Calculated properties

The (001) surface plane of Mn (manganese) in Cmcm (13.1 Å film) was studied in HSE06 (remark: doubtful), where its computed energy band gap equals 0.0 eV. Experimentally, bulk Mn (P4132) has a band gap of 0 eV (a metal, no gap).
Within BEEF-vdW, the (001) surface plane of ZrCuGe (zirconium copper germanide) in P4/nmm (20.0 Å film) is found to have a computed energy band gap of 0.0 eV.
Within PBEsol, the (100) surface of NdSF in P4/nmm (3.9 Å film) is found to have a computed energy band gap of 0.2 eV. Measurements on bulk NdSF (tetragonal, PbFCl type, P4/nmm) find an optical gap of 2.6 eV (diffuse reflectance).
SrCa3Ge2S8 in C2 was studied in LDA, where its computed energy band gap equals 2.0 eV.
Cu2ZnAlTe4 in Fmm2 was studied in MN12-SX, where its computed energy band gap equals 0.0 eV.
The (0001) surface of TaNi3 in R-3m (12.8 Å film) was studied in r²SCAN+rVV10, where its computed energy band gap equals 0.0 eV.
The (110) surface of TiPd4 in I4/m (8.7 Å film) was studied in HSE06, where its computed energy band gap equals 0.0 eV.
The (010) surface of Bi3SeS3 in P21/m (5.7 Å film) was studied in HSE06, where its computed energy band gap equals 0.0 eV.
The (110) surface of MgNbZn2 in P4/mmm (4.1 Å film) was studied in LDA, where its computed energy band gap equals 0.0 eV.
Within HSE06, NbCr2S6 (niobium chromium sulfide) in C2/m is found to have a computed energy band gap of 0.0 eV.
Within HISS, the (110) surface plane of TaMn intermetallic in Pm-3m (8.6 Å film) is found to have a computed energy band gap of 0.0 eV.
Mg2WTeO8 in P2 was studied in HSE06, where its computed energy band gap equals 4.5 eV.